Compound	Symmetry	Theory	Result	observed
Cu4O3	I41/amd, tetragonal	r²SCAN+U+rVV10	V/N 11.8 Å3/atom	volume 12.09 Å³/atom (diffraction)
La2SnO5	C2/c	r²SCAN+rVV10	magnetization M 0.00 μB/atom	-